Calculated properties

Task: estimate the PBEsol result for ordered Ge0.5Si0.5O2 (No. 109) (under uniaxial strain of +0.75% in the [001] direction).
Answer: atomic volume 8.7 Å³/atom

Q: What does SevenNet-0 (machine-learned potential) give for ordered CuS0.5Se0.5 (No. 156) (biaxial ε∥ = -0.75%, (0001) plane)?
A: The atomic volume is 18.3 Å³/atom.

Q: What does GFN1-xTB (tight binding) give for SnGe4Si7 (No. 8)?
A: The atomic volume is 23.4 Å³/atom.

Task: estimate the SevenNet-0+D3(BJ) (machine-learned potential) result for SnO2 (No. 180).
Answer: atomic volume 23.0 Å³/atom
In the lab, SnO2 (P42/mnm) shows a volume of 11.91 Å³/atom (diffraction).

Task: estimate the MACE-MPA-0+D3(BJ) (machine-learned potential) result for Ga2AlN3 (No. 156).
Answer: atomic volume 11.1 Å³/atom

Q: What does PBE give for NiCoTe2 (No. 164) (external pressure of 10 GPa)?
A: The atomic volume is 16.7 Å³/atom.

Task: estimate the PET-MAD-S 1.6 (machine-learned potential) result for NbPSe (Immm).
Answer: atomic volume 17.4 Å³/atom
When it is measured, the volume is 17.15 Å³/atom (diffraction).

Q: What does PET-OMat-S+D3(BJ) (machine-learned potential) give for ordered AlAs0.5Sb0.5 (No. 160)?
A: The atomic volume is 25.9 Å³/atom.

Q: What does rigid-ion Morse (force field) give for Zn3Mg4O7 (No. 12) (C2/m ordered phase, 48% dissimilar pairs)?
A: The atomic volume is 9.3 Å³/atom.

Q: What does PBE+D3(BJ) give for TaZrTe4 (P2/m)?
A: The atomic volume is 26.7 Å³/atom.

Task: estimate the PBEsol result for ordered Cd0.5Zn0.5S (No. 156) (biaxial ε∥ = +1%, (10-10) plane).
Answer: atomic volume 22.1 Å³/atom

Task: estimate the PBEsol result for Co4WNb (No. 216) (under uniaxial strain of -2.25% in the [110] direction).
Answer: atomic volume 11.8 Å³/atom